Q: What does PBEsol give for a sheet of CdGeSe2 (remark: doubtful)?
A: The valence band maximum below the vacuum level is 5.81 eV.

Task: estimate the PBE+D3(BJ) result for S₇SeSn₄ in Cm (+3% biaxial strain in the (100) plane).
Answer: hole effective mass (harmonic mean over directions) 0.366 m₀, energy relative to the unstrained structure 16.49 meV atom⁻¹ and average in-plane stress (σ_xx + σ_yy)/2 (tensile > 0) 3.704 GPa

Q: What does HSE06 give for AsSb₃Se₃ in R3m (-1.2% uniaxial strain along [1-100])?
A: The calculated bandgap energy is 1.24 eV.

Task: estimate the PBE result for N₃Nb₂Ta₄ in Cm (-1% biaxial strain in the (001) plane).
Answer: DOS near E_F (about ±0.2 eV) 0.364 states/eV per atom

Q: What does PBEsol give for HfO₄Sn in Pmma?
A: The hole effective mass (harmonic mean over directions) is 4.114 m₀.

Q: What does vdW-DF-cx give for GePt in F-43m?
A: The atomic volume is 21.8 Å³ per atom.
In the lab, GePt (Pnma) shows a volume of 16.08 Å³/atom (diffraction).

Task: estimate the PBE result for a 2D slab of OSn.
Answer: valence band maximum below the vacuum level 5.39 eV

Task: estimate the PBEsol result for CSi₃Sn₂ in P3m1 (+3% biaxial strain in the (0001) plane).
Answer: atomic volume 21.6 Å³ per atom